Ag3YSe3 (P-31m)
functional: r2SCAN shifted to the HSE06 gap
refractive index extrapolated to infinite wavelength: 2.81
electronic contribution to the dielectric constant: 7.89
real part of the complex refractive index at 589 nm: 3.16
birefringence in the long-wavelength limit: 0.148
birefringence Δn at 589 nm: 0.325
energy at which direct absorption first reaches 1 per micrometre: 1.63 eV

ScCuCaTeS2 (Cmcm)
functional: DFT (r2SCAN)
VB1–VB2 splitting: 0.39 eV

C7H15B10CoS2 (P-1)
functional: r2SCAN+rVV10
volume magnetization μ0M: 0.033 T

Sn6V6Sc (P6/mmm)
functional: DFT (r2SCAN)
N(EF) including spin-orbit coupling: 0.30 per eV per atom

RuZn2Na3O6 (C2/m)
functional: DFT (r2SCAN)
effective hole mass parallel to b: 2.1 mₑ
effective hole mass along a direction 2° from the a axis: 3.0 mₑ
effective hole mass along a direction tilted 2° from the normal to the a–b plane: 42 mₑ

ordered Hf0.5Ti0.5Pd2 (C2/m)
functional: DFT (r2SCAN)
CIE 1976 lightness: 73
CIELAB a*: 1
CIELAB b*: -3
CIELAB chroma: 3

Ga5ZnIr6 (Cmmm)
functional: DFT (r2SCAN)
distance between the nearest iridium and gallium atoms: 2.59 Å
distance between the nearest iridium and zinc atoms: 2.63 Å

Mn2Ta3 (P4/mmm)
functional: DFT (r2SCAN)
CIE 1976 lightness: 80
CIELAB a*: 0.00
CIELAB b*: -1
CIELAB chroma: 1

Zr (Fm-3m)
functional: DFT (r2SCAN)
mean atomic volume: 23.3 Å3/atom
expt.: Zr (Im-3m): volume = 23.72 Å³/atom (diffraction)

Al4Sr3 (Cmcm)
functional: DFT (r2SCAN)
orbital-resolved DOS at EF for Sr 4d (eV⁻¹ per Sr atom): 0.58
orbital-resolved DOS at EF for Al 3p (eV⁻¹ per Al atom): 0.51

Lu2CTe (P63/mmc)
functional: DFT (r2SCAN)
C_abs/V of a small sphere in water (400–700 nm): 13 μm²/μm³
C_abs/V of a small sphere in water (700–1350 nm): 3.5 μm²/μm³

BaRuAs2O8 (P-3)
functional: r2SCAN shifted to the HSE06 gap
computed absorption onset relative to the band gap: 0.00 eV
energy at which direct absorption first reaches 10 per micrometre: 1.95 eV
ideal solar conversion efficiency of a 0.5 micron thick PV cell without phonon-assisted absorption: 17.6 %

C10H10Cl2CoN2O2 (C2/c)
functional: r2SCAN+rVV10
mh* (13° from c): 5.0 mₑ
valence-band hole effective mass at an angle of 13° to the reciprocal axis a*: 27 mₑ

IrScLa (P4/nmm)
functional: DFT (r2SCAN)
Vzz at the La nucleus: 13.4 ×10²¹ V/m²
La quadrupolar asymmetry parameter ηQ: 0.00
La quadrupolar coupling constant CQ (absolute value): 66.7 MHz
highest pure quadrupole resonance frequency of lanthanum: 14.3 MHz
Vzz at the Sc nucleus: 1.50 ×10²¹ V/m²
Sc quadrupolar asymmetry parameter ηQ: 0.00

InRh5Sr2Si2 (P4/mbm)
functional: DFT (r2SCAN)
distance between the nearest rhodium and silicon atoms: 2.38 Å
distance between the nearest rhodium and indium atoms: 2.90 Å
distance between the nearest strontium and silicon atoms: 2.94 Å

AgCuMgY (F-43m)
functional: DFT (r2SCAN)
CIE 1976 lightness: 78
CIELAB a*: 11
CIELAB b*: 24
CIELAB chroma: 27

CaCo(AsO4)F (C2/c)
functional: r2SCAN+U
average Bader volume per Ca atom: 12.1 Å³
average Bader volume per Co atom: 9.0 Å³
average Bader volume per As atom: 7.7 Å³
average Bader volume per O atom: 14.6 Å³
average Bader volume per F atom: 11.9 Å³

TcPb2Na3O6 (C2/m)
functional: DFT (r2SCAN)
volume magnetization μ0M: 0.14 T
P(EF): 100 %

Co2TaTi3 (P4/mmm)
functional: DFT (r2SCAN)
Co local moment: 1.39 μ_B

Ga3Zn2Ba2 (C2/m)
functional: DFT (r2SCAN)
C46: 2.4 GPa

Y4Se3S2 (C2/m)
functional: r2SCAN+rVV10
spectral width of the hyperbolic regime: 0.00 eV
mean ε2 over 800–2500 nm (interband only, no Drude term): 7.4

Hf2TiNi3 (Pmmn)
functional: DFT (r2SCAN)
mean atomic volume: 15.2 Å3/atom

Mg2Ag6Al (P42/mnm)
functional: DFT (r2SCAN)
mean atomic volume: 17.1 Å3/atom

Zr2ZnAl3 (R-3m)
functional: DFT (r2SCAN)
average net Bader charge per Zr atom: 1.01 e
average net Bader charge per Zn atom: -1.39 e
average net Bader charge per Al atom: -0.21 e